Calculated properties

GW (G₀W₀@PBEsol) gives hexagonal ruthenium monosilicide (space group P6₃/mmc, hexagonal) a density of electronic states g(E) within roughly 0.2 eV on either side of the Fermi level of 0.522 states/eV per atom.

r2SCAN predicts that CsCl-type iron monoaluminide (-0.8% biaxial strain parallel to (111)) (remark: doubtful: the cell's symmetry or starting geometry may have kept it from a lower structure) has a density of electronic states g(E) within roughly 0.2 eV on either side of the Fermi level of 1.121 states/eV per atom, a mean Fermi speed of 3.075 10⁵ m/s, a spin polarization around the Fermi energy of -67.48 %, a largest local spin magnetic moment μ_spin of 2.082 μ_B, a strain energy per atom of -10.41 meV atom⁻¹ and an average in-plane stress (σxx + σyy)/2 (tensile > 0) of 0.654 GPa. Experiment gives unstrained FeAl (Pm-3m) an ordered moment of 0 μB (for Fe).